Computed values

| compound | method | volume [Å³ per atom] | measured |
|---|---|---|---|
| 3C-carborundum | PBE+D3(BJ) | 10.2 | volume = 10.35 Å³/atom (diffraction) |